DFT results

At the GGA-PBE level, SrCuSn2 (space group Cmcm) shows a cell volume per atom of 26.2 Å^3/atom. In the lab, it shows a volume of 25.24 Å³/atom (diffraction).

At the r²SCAN level, Sn2P2Se6 (space group P21/c) shows a mass density of 4.75 g cm⁻³, an energy above the lowest-energy combination of other phases of 12 meV/atom and an energy of cohesion of 3.13 eV/atom. Experimentally, it has a density of 5.056 g/cm³ (single crystal, calculated from X-ray cell).

At the HSE level, orthorhombic NiMoSi (space group Cmcm) shows a theoretical E_g of 0.00 eV.

At the r²SCAN level, MnIrGa (space group I-4m2) shows a cell volume per atom of 16.9 Å^3/atom.

According to GGA-PBE, hexagonal V2ThO7 (space group P63/mmc) has a cell volume per atom of 23.3 Å^3/atom. In experiments on V2ThO7 (Pna21), the volume is 14.23 Å³/atom (293 K, diffraction).

According to r2SCAN+U, LiZn2V3O8 (space group C2/m) has an E_f of -2.29 eV/atom.

At the r2SCAN+D3 level, Y3AlC3 (space group Pmma) shows an E_f of -0.53 eV/atom.

According to r2SCAN+rVV10, Ba2MnS3 (space group Pnma) has a mass density of 4.39 g cm⁻³, an energy above the lowest-energy combination of other phases of -14 meV/atom and an energy of cohesion of 4.90 eV/atom.

At the GGA-PBE level, monoclinic Cr2NiCaO6 (space group C2/c) shows a cell volume per atom of 12.1 Å^3/atom.

According to r2SCAN+D4, alpha-TeO2 (space group P41212) has an E_f of -1.10 eV/atom. As measured, TeO2 (P41212) has a formation enthalpy of -321.7 kJ/mol (298 K).

According to r2SCAN fit to orders, Ca2MnTiN4 (space group R-3m) (transition: Curie) has a Curie-Weiss temperature from energy mapping of 19 K.

According to r²SCAN, cubic PtZr3 (space group Pm-3n) has a cell volume per atom of 20.1 Å^3/atom.

At the r²SCAN level, trigonal Co2K3F9 (space group P-3m1) shows a magnetic moment per atom of 0.00 μ_B/atom.

At the GGA-PBE level, rhombohedral NH4Cl (space group R3m) shows a cell volume per atom of 12.8 Å^3/atom.

At the r2SCAN+rVV10 level, trigonal Co2OF3 (space group P-3m1) shows a mass density of 4.67 g cm⁻³, an energy above the lowest-energy combination of other phases of 77 meV/atom and an energy of cohesion of 4.50 eV/atom.

According to r²SCAN, cubic InTi3 (space group Fm-3m) has a mass density of 5.87 g cm⁻³, an energy above the lowest-energy combination of other phases of 55 meV/atom, an energy of cohesion of 4.25 eV/atom and an electronic density of states at the Fermi level N(E_F) of 0.84 per eV per atom.

According to r²SCAN, tetragonal BeRh2GdSi (space group I4mm) has a theoretical E_g of 0.00 eV.

At the r2SCAN+rVV10 level, triclinic SnCsBr3 (space group P-1) shows a mass density of 4.35 g cm⁻³ and an energy of cohesion of 3.09 eV/atom.

According to r²SCAN, Li2ZnS2 (space group P3m1) (no spin) has a cell volume per atom of 16.5 Å^3/atom.

At the r2SCAN+rVV10 level, AuGeP (space group R3m) shows a magnetic moment per atom of 0.00 μ_B/atom.

According to PBE+U, monoclinic CrFe4LiO8 (space group C2/m) has a cell volume per atom of 10.6 Å^3/atom.

According to r2SCAN+rVV10, monoclinic SrBeO4H4 (space group Cc) has an E_f of -1.91 eV/atom.

According to r²SCAN, SrCrO2 (space group P4/mmm) has a maximum local magnetic moment of 2.73 μB, a spontaneous magnetization of 0.00 T and a magnetic energy difference ΔE = E_other − E_FM (lowest-energy other order) of -331 meV per magnetic atom.

According to r²SCAN, hexagonal Sn2VTi3 (space group P-6m2) has an E_f of -0.31 eV/atom.